DFT results

With HSE, we obtain for Al₂Co [Fm-3m, #225] a heat of formation of -0.10 eV per atom.
With GGA-PBEsol, we obtain for Pt₂Si [P6₃/mmc, #194] a heat of formation of -0.49 eV per atom. Experiment gives Pt2Si (I4/mmm) a formation enthalpy of -190 kJ/mol (298.15 K, calorimetry).
Calculations on Ni₅Co [P-62m, #189] with MS-B86bl (remark: doubtful: it includes the strain energy of another functional's geometry) yield a heat of formation of 0.03 eV per atom.
Calculations on Zr4Au [C2/m] with GGA-PBEsol yield a heat of formation of -0.24 eV per atom.
With GGA-PBEsol, we obtain for Zn₃MgTe₄ [P-43m, #215] a heat of formation of -0.49 eV per atom.
With r2SCAN+rVV10, we obtain for C₄H₆N₆Se₃ [C2/c, #15] a heat of formation of 0.04 eV per atom.
With LDA, we obtain for NaCs₃O₈ [C2/m, #12] (remark: doubtful: it includes the strain energy of another functional's geometry) a heat of formation of -1.18 eV per atom.
With SevenNet-l3i5 (machine-learned potential), we obtain for Ga₄CuAgPtNi [Pmm2, #25] a heat of formation of -0.18 eV per atom.